compound; space group; system; theory; remark; result; lab value
CsI; Fm-3m; +3% biaxial strain in the (001) plane; LAK; -; lowest optical phonon at the zone centre (negative if imaginary) 55.49 cm⁻¹; -
VTiO4; Pc; under uniaxial strain of +0.5% in the [001] direction; PBE; -; "density of states within about 0.4 eV of the Fermi level 0.345 states/eV per atom; spin polarisation near the Fermi level 89.91 %; largest spin moment on one atom 0.750 μB; energy relative to the unstrained cell 0.142 meV/atom; uniaxial stress, positive in tension 1.002 GPa"; -
SnSiGe2; P-4m2; -; HSE06; doubtful: the step to a band edge, which was taken from another method's bands, may not hold here; calculated band gap 0.60 eV; -
η-Hf3N2; R-3m; +1% biaxial strain in the (0001) plane; SevenNet-l3i5 (machine-learned potential); -; volume 14.1 Å³ per atom; -
AlBAs2; P-6m2; -; rVV10; doubtful; lattice constant c 7.689 Å; -
Bi2GaTl; P4/mmm; -; PBEsol; -; volume 27.6 Å³ per atom; -
PtNiAl3; P3m1; -; LDA; doubtful: it includes the strain energy of another functional's geometry; formation energy -0.80 eV per atom; -
B3P2As; Imm2; -; rev-vdW-DF2; -; volume 12.4 Å³ per atom; -
NbTiC2; R-3m; -; PBE; -; density of states within about 0.4 eV of the Fermi level 0.323 states/eV per atom; -
rock salt silver(I) chloride; -; under biaxial strain of +2% in the (001) plane, other dimensions fixed; HSE06@PBE; -; calculated band gap 2.27 eV; unstrained AgCl (Fm-3m): band gap = 3.0 eV
SnVS4; P-3m1; -; LDA; doubtful: it includes the strain energy of another functional's geometry; formation energy -0.66 eV per atom; -
Si3CSn2; P3m1; -; LDA; -; density of states within about 0.2 eV of the Fermi level 0.330 states/eV per atom; -